Si₂GeO₆ [C2], -0.8% biaxial strain in the (010) plane by DFT-PBE => lowest optical phonon frequency at Γ (imaginary shown as negative) 117.2 cm^-1
HfSiC₂ [P3m1] by SevenNet-0 (machine-learned potential) => lowest optical phonon frequency at Γ (imaginary shown as negative) 49.52 cm^-1
CuAu-I ordered In₀.₅Ga₀.₅As [P-4m2], +3% uniaxial strain along [110] by DFT (r2SCAN) => lowest optical phonon frequency at Γ (imaginary shown as negative) 64.61 cm^-1
FeSi-type RuSi [P2₁3] by PET-OMAD-S (machine-learned potential) => lowest optical phonon frequency at Γ (imaginary shown as negative) 138.2 cm^-1
AsNbSe₄ [Cmmm] by PET-MAD-S 1.6 (machine-learned potential) => lowest optical phonon frequency at Γ (imaginary shown as negative) -133.0 cm^-1
In₆PAs₅ [P3m1], -2.4% biaxial strain in the (0001) plane by DFT (r2SCAN) => lowest optical phonon frequency at Γ (imaginary shown as negative) 28.32 cm^-1
wurtzite GaSb [P6₃mc], -1.5% uniaxial strain along [11-20], other dimensions held by SevenNet-0 (machine-learned potential) => lowest optical phonon frequency at Γ (imaginary shown as negative) 46.08 cm^-1
YTe [P-6m2], +2.25% biaxial strain in the (0001) plane, other dimensions held by MACE-MPA-0 (machine-learned potential) => lowest optical phonon frequency at Γ (imaginary shown as negative) 119.7 cm^-1
1T-HfS2 [P-3m1], +1.6% biaxial strain in the (0001) plane by PBE+D3(BJ) => lowest optical phonon frequency at Γ (imaginary shown as negative) 148.2 cm^-1, orientationally averaged electronic relative permittivity εr,∞ 8.608, orientationally averaged refractive index in the long-wavelength limit 2.934; vs observed: unstrained HfS2 (P-3m1): electronic permittivity 6.2 (in the basal plane), refractive index 2.49
PdAg₂Sn [Fm-3m] by SevenNet-l3i5 (machine-learned potential) => lowest optical phonon frequency at Γ (imaginary shown as negative) 84.30 cm^-1
cristobalite-type BPO₄, +2.25% biaxial strain in the (001) plane by AM05 => lowest optical phonon frequency at Γ (imaginary shown as negative) 203.8 cm^-1
MnPdAgIn [F-43m] by DFT-PBEsol => lowest optical phonon frequency at Γ (imaginary shown as negative) 108.3 cm^-1